First-principles data

compound & space group & system & method & remark & volume [Å³/atom] & measured \\
\hline
trigonal Ca$_2$PdAu$_3$In$_2$ & P3m1, No. 156 & - & DFT-r2SCAN & - & 21.8 & - \\
Ti3GaN2 & P63/mmc & at 7.5 GPa & DFT-r2SCAN & - & 11.3 & - \\
tetragonal SrMg$_2$Ag$_4$ & I4/mmm, No. 139 & +3% uniaxial strain along [110] & PET-OMat-S (machine-learned potential) & - & 22.1 & - \\
tetragonal ZrWGe & P4/nmm, No. 129 & - & mBEEF & - & 17.3 & - \\
CaHfN2O8 & P-3 & - & DFT-HSE06 & - & 11.0 & - \\
hexagonal RePt$_3$ & P6$_3$/mmc, No. 194 & - & MS1 & - & 14.7 & - \\
triclinic gallium trichloride & P-1, No. 2 & - & DFT (LDA) & - & 25.9 & GaCl3 (C2/m): volume = 29.31 Å³/atom (diffraction) \\
tetragonal ZrCo$_2$Ge$_3$ & I4/mmm, No. 139 & -1% biaxial strain in the (001) plane & PET-OMat-S (machine-learned potential) & - & 15.4 & - \\
cubic VCrMnGe & F-43m, No. 216 & - & DFT-r2SCAN & doubtful & 12.4 & - \\
orthorhombic BaCaTi$_2$O$_6$ & Pmm2, No. 25 & -1.2% biaxial strain in the (100) plane & MACE-MPA-0 (machine-learned potential) & - & 12.5 & - \\
rhombohedral CS$_{14}$ & R-3m, No. 166 & - & HSE06+D3 & - & 27.9 & volume = 25.30 Å³/atom (diffraction) \\
orthorhombic MoWGe$_4$ & Cmmm, No. 65 & at 12 GPa & DFT-r2SCAN & - & 14.2 & - \\